{"compound": "monoclinic naphthalene", "space_group": "P2₁/c, monoclinic", "system": "under 1.5 GPa pressure", "method": "TASK", "theoretical energy gap [eV]": 3.56, "measured": "C10H8 (P21/c) at ambient pressure: band gap 5.0 eV (lower end of the quoted range of measured gaps)"}